Simulation summary

rhombohedral LaAlO3 [R-3c], -1.5% biaxial strain in the (0001) plane by HSE => calculated band gap 5.18 eV [expt.: unstrained LaAlO3 (R-3c): band gap 5.6 eV (single crystal, optical measurement)]
Ca2ScN3 (calcium scandium nitride) [No. 71] by optB86b-vdW => calculated band gap 0.00 eV
ordered InGa0.5Al0.5Sb0.5As2.5 [No. 8] by HSE => calculated band gap 0.64 eV
Ga1 In2 Se1 Te2 [No. 164] by HSEsol => calculated band gap 0.00 eV
TiNbW2N4 (titanium niobium tungsten nitride) [No. 25] by rSCAN => calculated band gap 0.00 eV
intermetallic V5W3 [No. 65], with the lattice vectors of Ta5W3 by HSEsol => calculated band gap 0.00 eV
Ge1 Si5 [No. 119], -2% uniaxial strain parallel to [110] by HSE12s => calculated band gap 0.78 eV
Cs2Pd3Se4 [Fmmm] by HSE => calculated band gap 1.83 eV
Ca2 In1 O6 Sb1 [No. 12], -1.6% equibiaxial strain in (100) by RS-DDH => calculated band gap 4.78 eV [expt.: unstrained Ca2 In1 O6 Sb1 (P21/c): band gap 4.5 eV (powder, diffuse reflectance)]
MgHfN2 [R-3m] by WC => calculated band gap 1.10 eV
SiGe7O16 [P1] by HSE => calculated band gap 5.41 eV
LaNiGe (lanthanum nickel germanide) [No. 187] by HISS+SOC => calculated band gap 0.00 eV
TlSe-type In0.5Ga0.5Te [No. 140], external pressure of 4 GPa by r²SCAN+rVV10 => calculated band gap 0.00 eV
Al1 Ga1 N1 P1 [No. 156], -0.75% uniaxial strain parallel to [11-20] by HSE => calculated band gap 0.00 eV
LiAg3ZrSe4 [P-43m] by r²SCAN => calculated band gap 1.68 eV
Ca3NSb [P63/mmc] by HSE => calculated band gap 1.28 eV
As2 S2 Te1 [No. 160] by LAK => calculated band gap 1.02 eV
Ga2 Hf2 V1 Zn2 Zr1 [No. 21] by HSE => calculated band gap 0.00 eV
Sr2PbS4 (strontium lead sulfide) [No. 11] by DD-PBE0 => calculated band gap 2.38 eV
LiFeBr4 (lithium iron bromide) [No. 65] by HSE => calculated band gap 2.14 eV
Sn8Si7C [R3m] by HSE => calculated band gap 0.00 eV
IrTaO4 (iridium tantalum oxide) [No. 109] by HSE => calculated band gap 2.50 eV
intermetallic TiPtAuAg [No. 119] by HSE => calculated band gap 0.00 eV
ordered CdS0.2Se0.6Te0.2 [No. 160], external pressure of 8 GPa by GGA-PBEsol (remark: doubtful: the gap is so narrow that the bands may be crossed or inverted) => calculated band gap 0.07 eV
intermetallic RhCu2Zn4 [No. 139] by HSE => calculated band gap 0.00 eV
Ag2 Cu1 Sb1 Se4 [No. 82], with the lattice vectors of Ag2CuPSe4 by r²SCAN => calculated band gap 0.00 eV
wurtzite-stannite Cu2CdSiSe4, shear strain of +6.75% between the [100] and [001] directions by r²SCAN => calculated band gap 0.74 eV
Ba2SSe [R3m], on the lattice of Sr2SSe by LC-ωPBE => calculated band gap 7.44 eV
BaCa2Br6 (barium calcium bromide) [No. 162] by DD-RSH-CAM => calculated band gap 7.62 eV
Hf2ZrMoC4 (hafnium zirconium molybdenum carbide) [No. 47] by BEEF-vdW => calculated band gap 0.00 eV
C7 Ge5 Ti2 [No. 160], -2.4% equibiaxial strain in (0001) by r²SCAN => calculated band gap 0.73 eV
Sc2N (scandium nitride) [No. 141] by HSE => calculated band gap 0.00 eV